First-principles data

Task: estimate the DFT (r2SCAN) result for BaPd2As2 [P4/mmm].
Answer: resistivity at 300 K (a) 23 μΩ cm and resistivity at 300 K (c) 48 μΩ cm

Q: What does DFT (r2SCAN) give for AlB2-type zirconium diboride?
A: The resistivity at 300 K (a) is 4.8 μΩ cm and the resistivity at 300 K (c) is 5.9 μΩ cm.
Experimentally, it has a resistivity of 10 μΩ cm (AlB2-type hexagonal, ceramic, 300 K, four-probe ac resistivity) and a resistivity of 9.2 μΩ cm (298 K).

Q: What does DFT (r2SCAN) give for La2Pd2In [No. 127]?
A: The resistivity at 300 K (a) is 60 μΩ cm and the resistivity at 300 K (c) is 54 μΩ cm.

Task: estimate the PBEsol + spin-orbit coupling result for Ta8W [No. 139].
Answer: resistivity at 300 K (a) 20 μΩ cm and resistivity at 300 K (c) 12 μΩ cm

Q: What does DFT (r2SCAN) give for YPt2Sn [No. 194]?
A: The resistivity at 300 K (a) is 13 μΩ cm and the resistivity at 300 K (c) is 40 μΩ cm.

Q: What does DFT (PBEsol) give for FeNi3 [No. 59]?
A: The resistivity at 300 K (a) is 3.3 μΩ cm, the resistivity at 300 K (b) is 2.5 μΩ cm and the resistivity at 300 K (c) is 2.5 μΩ cm.

Task: estimate the PBEsol + spin-orbit coupling result for Ca2Au6Ge3 [No. 189].
Answer: resistivity at 300 K (a) 100 μΩ cm and resistivity at 300 K (c) 30 μΩ cm

Q: What does PBEsol + spin-orbit coupling give for BaAuZn2Ge [No. 107]?
A: The resistivity at 300 K (a) is 23 μΩ cm and the resistivity at 300 K (c) is 17 μΩ cm.